Within HSE06, orthorhombic Mn2Ni4PtPd (space group No. 47) (under biaxial strain of +2.25% in the (001) plane) is found to have a V/N of 13 Å3/atom.
Within TPSS, orthorhombic In2AlBAs4 (space group No. 38) is found to have a V/N of 23 Å3/atom.
Mn2IrCo2PdGa2 (space group P-4m2) (at 2 GPa) was studied in r²SCAN, where its V/N equals 13 Å3/atom.
rhombohedral Sc8AsP3Se4 (space group No. 166) was studied in r²SCAN+SOC, where its V/N equals 20 Å3/atom.
Experiment gives C18H4F4N4S4 (P-1) at ambient pressure a volume of 12.15 Å³/atom (93 K, diffraction). Within rVV10, triclinic C18H4F4N4S4 (space group No. 2) (at 4.5 GPa) (remark: doubtful: the cell isn't fully relaxed) is found to have a V/N of 10 Å3/atom.
Within GGA-PBEsol, trigonal Cu2SnSTe2 (space group No. 156) is found to have a V/N of 21 Å3/atom.
Within GGA-PBEsol, tetragonal Sc2Rh4Cu2B (space group No. 139) is found to have a V/N of 13 Å3/atom.
Within SevenNet-0 (machine-learned potential), Zn3Sn3Se4Te2 (space group C2/m) is found to have a V/N of 26 Å3/atom.
cubic Pd7Cd (space group No. 225) was studied in GGA-PBEsol, where its V/N equals 15 Å3/atom.
Within SOGGA11, Au6ZnGa (space group P-6m2) is found to have a V/N of 17 Å3/atom.
As measured, TiAl2 (Cmmm) has a volume of 16.09 Å³/atom (diffraction). Within GGA-PBEsol, TiAl2 (space group Cmcm) is found to have a V/N of 16 Å3/atom.
tetragonal Ru4AgPt3Al8 (space group No. 139) was studied in PET-OMat-S (machine-learned potential), where its V/N equals 14 Å3/atom.
rhombohedral Al8PAs5Sb2 (space group No. 160) (under biaxial strain of +0.5% in the (11-20) plane) was studied in r²SCAN, where its V/N equals 24 Å3/atom.
Within GGA-PBEsol, rhombohedral Al3B4N7 (space group No. 160) is found to have a V/N of 8 Å3/atom.
Experimentally, unstrained Ti3O5 (C2/c) has a volume of 10.68 Å³/atom (300 K, diffraction). Within r²SCAN, gamma-Ti3O5 (space group No. 15) (-2.4% uniaxial deformation along [100]) is found to have a V/N of 11 Å3/atom.
tetragonal Sn3Ge3Se5Te (space group No. 99) (under biaxial strain of +1.6% in the (001) plane) was studied in AM05, where its V/N equals 26 Å3/atom.
Within r²SCAN, Ru2NiAgAl6 (space group Amm2) is found to have a V/N of 14 Å3/atom.
Within MACE-MPA-0 (machine-learned potential), tetragonal Pb5SSe3Te (space group No. 107) is found to have a V/N of 31 Å3/atom.
monoclinic C3H3BrN2S3 (space group No. 11) (under biaxial strain of -0.5% in the (001) plane) was studied in r²SCAN+D3(BJ), where its V/N equals 16 Å3/atom.
TaIr2 (space group P6422) was studied in LAK, where its V/N equals 16 Å3/atom.
Within LDA, monoclinic Pb2ZnO2Cl2 (space group No. 12) is found to have a V/N of 19 Å3/atom.
Within HSE06, hexagonal Zr4TiC2Se (space group No. 187) is found to have a V/N of 17 Å3/atom.
Within r²SCAN, Zn2InSb2 (space group I4/mmm) is found to have a V/N of 25 Å3/atom.
Within r²SCAN, monoclinic RhCoRu2Ni2 (space group No. 8) (at 8 GPa) (remark: doubtful) is found to have a V/N of 12 Å3/atom.
tetragonal Ca2CoPtN (space group No. 123) was studied in r²SCAN, where its V/N equals 17 Å3/atom.
Within PET-OMat-S (machine-learned potential), rhombohedral KHfTe2 (space group No. 160) is found to have a V/N of 32 Å3/atom.
Within r²SCAN, ScPt5 (space group P6/mmm) is found to have a V/N of 18 Å3/atom.
Within GFN1-xTB (tight binding), cubic Cu7Cd (space group No. 225) (at 10 GPa) is found to have a V/N of 13 Å3/atom.
Within GGA-PBEsol, tetragonal MgZrCoRh (space group No. 111) is found to have a V/N of 15 Å3/atom.
trigonal PbSnSeTe (space group No. 156) was studied in LDA, where its V/N equals 34 Å3/atom.
tetragonal CuIn2AsSe2 (space group No. 119) was studied in GGA-PBEsol, where its V/N equals 25 Å3/atom.
Within r²SCAN, tetragonal FeAlGe (space group No. 107) is found to have a V/N of 13 Å3/atom.